Computed values

Task: estimate the DFT-LDA result for B2 ScAl (space group Pm-3m) (on the lattice of ScPt).
Answer: isotropic Poisson ratio (VRH) 0.286

Q: What does r2SCAN meta-GGA give for alpha-Sn?
A: The isotropic Poisson ratio (VRH) is 0.258, the Vickers hardness predicted by an empirical model is 3.800 GPa, the longitudinal wave speed c_L in a polycrystal is 3.718 km s⁻¹, the transverse elastic wave velocity in the polycrystal is 2.125 km s⁻¹ and the elastic Debye temperature θ_D is 214.1 K.
When it is measured, the Debye temperature is 210 K (gray). When Sn (I41/amd) is measured, the Poisson's ratio is 0.36, the Vickers hardness is 5 kgf/mm², or 0.049 GPa and the transverse speed of sound is 1670 m/s (298 K, rolled). When Sn (phase not stated) is measured, the longitudinal speed of sound is 3.32 km/s (bulk (plate) velocity).

Task: estimate the DFT (PBEsol) result for ordered In0.75Ga0.25P (space group P-43m).
Answer: isotropic Poisson ratio (VRH) 0.283, Vickers hardness predicted by an empirical model 5.395 GPa, longitudinal wave speed c_L in a polycrystal 5.039 km s⁻¹, transverse elastic wave velocity in the polycrystal 2.772 km s⁻¹ and elastic Debye temperature θ_D 318.8 K

Q: What does DFT-LDA give for InSb (space group F-43m) (constrained to the GaSb lattice)?
A: The isotropic Poisson ratio (VRH) is 0.417, the longitudinal wave speed c_L in a polycrystal is 4.348 km s⁻¹, the transverse elastic wave velocity in the polycrystal is 1.644 km s⁻¹ and the elastic Debye temperature θ_D is 183.4 K.
In the lab, unstrained InSb (sphalerite, F-43m) shows a Poisson's ratio of 0.27. In the lab, unstrained InSb (zincblende, F-43m) shows a Debye temperature of 203 K (300 K).